Simulation summary

According to DFT (r2SCAN), hexagonal CaPd₃PtB (P6/mmm, no. 191) has a CIELAB lightness L* of 78, a CIE a* of -2, a b* of 2 and a C* (CIELAB color) of 3.

As measured, Cu2(OH)3Cl (P21/m) has a volume of 10.92 Å³/atom (diffraction). At the r²SCAN+rVV10 level, monoclinic tribasic copper chloride (P2₁/m, no. 11) shows a mean atomic volume of 10.7 Å^3/atom.

At the DFT (r2SCAN) level, tetragonal ordered Au₃Ga₀.₅Al₀.₅ (I4/mmm, no. 139) shows a mean atomic volume of 17.3 Å^3/atom.

According to DFT (r2SCAN), orthorhombic Ce₃Pb₄Sn₃ (Cmmm, no. 65) has a magnetic polarization J of 0.048 T and a degree of spin polarisation at the Fermi energy of 3 %.

According to DFT (r2SCAN), orthorhombic La₂Ni₉Sb (Cmmm, no. 65) has a shortest Ni–Ni bond length of 2.42 angstrom, a d_NN(Ni–Sb) of 2.52 angstrom and a d_NN(La–Ni) of 2.83 angstrom.

According to DFT (r2SCAN), orthorhombic NaPdPtO₄ (Imma, no. 74) has an average electron effective mass of 1.40 m_0.

According to r²SCAN+rVV10, monoclinic C₁₀H₁₂I₄N₂Pb (P2₁/c, no. 14) has an elastic stiffness C46 of -0.4 GPa.

According to r²SCAN + SOC, Fe3Ni3Pt2 (Pmmm) has a magneto-crystalline anisotropy energy density K_MCA of 2.70 MJ/m³, an E_MCA of 0.28 meV per magnetic atom, an anisotropy field of 4.7 T, a magnetic hardness parameter √(K/(μ₀M_s²)) of 1.27, a theoretical maximum energy product of 418 kJ/m³ and a net spin magnetization of 1.45 T.

According to r²SCAN+rVV10, monoclinic Na₃La₂HoSe₆ (C2/m, no. 12) (remark: 4f levels left out) has a formation energy relative to the convex hull of 8 meV per atom and a mass per unit volume of 5.06 g/cc.

According to DFT (r2SCAN), tetragonal Tm₂CoIn₈ (P4/mmm, no. 123) has a V_zz(Co) of 0.78 ×10²¹ V/m², a Co quadrupolar asymmetry parameter η_Q of 0.14, an unsigned quadrupole coupling constant (QCC) of Co of 7.94 MHz and a highest Co NQR frequency of 1.70 MHz.

At the DFT (r2SCAN) level, orthorhombic Cs₂ThF₆ (Immm, no. 71) shows a d_NN(Th–F) of 2.27 angstrom and a d_NN(Cs–F) of 2.98 angstrom.

At the hybrid DFT (HSE06) level, Na2Si2O5 (Pna21) shows a calculated bandgap of 6.37 eV.

At the DFT (r2SCAN) level, monoclinic thallium(I) molybdate (C2, no. 5) shows an elastic stiffness C11 of 36.9 GPa, an elastic stiffness C12 of 18.7 GPa, an elastic stiffness C13 of 14.2 GPa, an elastic stiffness C22 of 37.3 GPa, an elastic stiffness C23 of 12.1 GPa and an elastic stiffness C33 of 40.9 GPa.

At the DFT (r2SCAN) level, tetragonal YAs₂O₄Cl (P42₁2, no. 90) shows an n-type DOS effective mass of 2.1 m_0, a conduction band effective density of states N_c at 300 K of 7.6e+19 per cm³, an energy of the next conduction band above the lowest one of 0.08 eV, a hole mass of 2.7 m_0, a m_dh* of 3.3 m_0 and an effective DOS N_v (T = 300 K) of 1.5e+20 per cm³.

According to DFT (r2SCAN), orthorhombic vanadium disilicide (Fddd, no. 70) has a mean net atomic charge of V from Bader analysis of 0.88 e and a mean net atomic charge of Si from Bader analysis of -0.44 e.

According to r²SCAN + SOC, zinc-blende GaSb (F-43m) has a valence-band spin-orbit splitting Δ_SO of 0.70 eV, a valence-band spin-splitting energy of 0.00 meV and a spin-orbit-induced spin splitting in the conduction band of 0.00 meV.